DFT results

When Mo2Tc2C3 (P-6m2) is calculated with r²SCAN, the shear modulus G is 236 GPa and the modulus of elasticity in tension is 582 GPa.
When Ba<sub>3</sub>ZnTa<sub>2</sub>O<sub>9</sub> (P-3m1) is calculated with r²SCAN, the shear modulus G is 74 GPa and the modulus of elasticity in tension is 190 GPa.
When Cs<sub>2</sub>Rb<sub>6</sub>K<sub>6</sub>Si<sub>4</sub>Te<sub>3</sub>F<sub>24</sub> (I-4m2) is calculated with r²SCAN, the shear modulus G is 8 GPa and the modulus of elasticity in tension is 20 GPa.
When NiP<sub>2</sub> (Pbca) is calculated with r²SCAN, the shear modulus G is 111 GPa and the modulus of elasticity in tension is 270 GPa.
We ran r²SCAN on BiInO3 (R3c) and found that its shear modulus G is 32 GPa and its modulus of elasticity in tension is 85 GPa.
We ran r²SCAN+rVV10 on Hg<sub>2</sub>Cd<sub>2</sub>TeSe<sub>3</sub> (P-4m2) and found that its shear modulus G is 13 GPa and its modulus of elasticity in tension is 36 GPa.
We ran r²SCAN on La<sub>4</sub>ScN<sub>5</sub> (C2/m) and found that its shear modulus G is 65 GPa and its modulus of elasticity in tension is 164 GPa.
When CaY<sub>6</sub>ZrON<sub>7</sub> (P4/mmm) is calculated with r²SCAN+rVV10, the shear modulus G is 129 GPa and the modulus of elasticity in tension is 310 GPa.
When Ca<sub>24</sub>Mg<sub>7</sub>PtO<sub>32</sub> (Fmmm) is calculated with r²SCAN, the shear modulus G is 80 GPa and the modulus of elasticity in tension is 198 GPa.
We ran r²SCAN on Ti9N7 (C2/m) and found that its shear modulus G is 139 GPa and its modulus of elasticity in tension is 350 GPa.
We ran r²SCAN on La<sub>4</sub>O<sub>4</sub>TeSe (P-3m1) and found that its shear modulus G is 48 GPa and its modulus of elasticity in tension is 123 GPa.
When HfMnP (Pnma) is calculated with r²SCAN, the shear modulus G is 119 GPa and the modulus of elasticity in tension is 292 GPa.
When MnFe3N5 (P3m1) is calculated with r²SCAN, the shear modulus G is 33 GPa and the modulus of elasticity in tension is 89 GPa.
When La<sub>12</sub>CoNi<sub>9</sub>Ir<sub>2</sub>Al<sub>12</sub> (Pm) is calculated with r²SCAN+rVV10, the shear modulus G is 33 GPa and the modulus of elasticity in tension is 87 GPa.
We ran r²SCAN+U+rVV10 on Ni(NO<sub>3</sub>)<sub>2</sub> (P2<sub>1</sub>/c) and found that its shear modulus G is 31 GPa and its modulus of elasticity in tension is 75 GPa.
We ran r²SCAN on Mo<sub>5</sub>P<sub>6</sub> (P-62m) and found that its shear modulus G is 107 GPa and its modulus of elasticity in tension is 268 GPa.
When NaHf<sub>4</sub>Ta<sub>5</sub>C<sub>8</sub>Sb<sub>2</sub> (R-3m) is calculated with r²SCAN, the shear modulus G is 94 GPa and the modulus of elasticity in tension is 239 GPa.
We ran r²SCAN+rVV10 on cubic CsLiMoO<sub>4</sub> and found that its shear modulus G is 14 GPa and its modulus of elasticity in tension is 37 GPa.
When AlWO4 (C2/m) is calculated with r²SCAN+rVV10, the shear modulus G is 154 GPa and the modulus of elasticity in tension is 389 GPa.
We ran r²SCAN on Mo<sub>2</sub>GaB<sub>2</sub> (I-4m2) and found that its shear modulus G is 159 GPa and its modulus of elasticity in tension is 396 GPa.
When Ti4MoN4 (I4/m) is calculated with r²SCAN, the shear modulus G is 177 GPa and the modulus of elasticity in tension is 437 GPa.
We ran r²SCAN on CuIr<sub>2</sub>O<sub>6</sub> (Cmmm) and found that its shear modulus G is 89 GPa and its modulus of elasticity in tension is 237 GPa.
When LiRe<sub>2</sub>Al (F-43m) is calculated with r²SCAN, the shear modulus G is 100 GPa and the modulus of elasticity in tension is 260 GPa.
We ran r²SCAN on SrIr2BeB (P4/mmm) and found that its shear modulus G is 61 GPa and its modulus of elasticity in tension is 150 GPa.
We ran r²SCAN on BiTaO5 (P-1) and found that its shear modulus G is 67 GPa and its modulus of elasticity in tension is 170 GPa.
We ran r²SCAN on DyPtIn (P-62m) and found that its shear modulus G is 34 GPa and its modulus of elasticity in tension is 92 GPa.
When Ag<sub>2</sub>GeO<sub>3</sub> (Pbcm) is calculated with r²SCAN, the shear modulus G is 20 GPa and the modulus of elasticity in tension is 54 GPa.
When ordered GaTe<sub>0.5</sub>Se<sub>0.5</sub> (P6<sub>3</sub>mc) is calculated with r²SCAN+rVV10, the shear modulus G is 18 GPa and the modulus of elasticity in tension is 44 GPa.
We ran r²SCAN+rVV10 on Sr3Pu2O7 (Cmc21) and found that its shear modulus G is 46 GPa and its modulus of elasticity in tension is 122 GPa.
We ran r²SCAN on Fe<sub>3</sub>Al<sub>2</sub>Si<sub>3</sub> (P-1) and found that its shear modulus G is 132 GPa and its modulus of elasticity in tension is 321 GPa. As measured, Fe3Al2Si3 (P-1) has a shear modulus of 102 GPa (polycrystal, 98% dense, ultrasonic sound velocities) and a Young's modulus of 249 GPa (polycrystal, 98% dense, ultrasonic sound velocities).
We ran r²SCAN+U on AlTi3O8 (P-4m2) and found that its shear modulus G is 61 GPa and its modulus of elasticity in tension is 166 GPa.
We ran r²SCAN on CaZrSb<sub>2</sub> (R-3m) and found that its shear modulus G is 34 GPa and its modulus of elasticity in tension is 85 GPa.